Simulation summary

- gamma-molybdenum monocarbide (No. 187), +1% uniaxial strain along [0001], other dimensions held: MACE-MPA-0 (machine-learned potential) strain energy per atom 2.400 meV/atom, uniaxial stress σ (positive in tension) 7.434 GPa
- GaInSb2 (P3m1): PET-OMat-S (machine-learned potential) volume 33 A^3/atom
- δ′-niobium nitride (No. 194), started as P63/mmc: PBE volume 11 A^3/atom [experiment: volume 10.55 Å³/atom (diffraction)]
- Pt$_6$HfSi$_6$ (No. 191): PBEsol volume 15 A^3/atom